Simulation summary

PBEsol0 gives N3Sc2Y (space group P-3m1) (+2% uniaxial strain along [0001]) (remark: doubtful: the step to a band edge, which was taken from another method's bands, may not hold here) a calculated smallest direct gap of 2.418 eV.
HSE06 predicts that ordered Ga0.5In0.5N (space group C2/m) (on the lattice of ScInN2) has a calculated smallest direct gap of 1.146 eV. Measurements on Ga0.5In0.5N (alloy, wurtzite, P63mc) find a band gap of 1.75 eV (film, 295 K, optical absorption).
HSE06@PBE predicts that Mg3CdO4 (space group Pm-3m) (+2% biaxial strain in the (001) plane, other dimensions held) has a calculated smallest direct gap of 4.391 eV.
HSE06@PBE gives SnSiO4 (space group P2) (+1.5% uniaxial strain along [010], other dimensions held) a calculated smallest direct gap of 4.566 eV.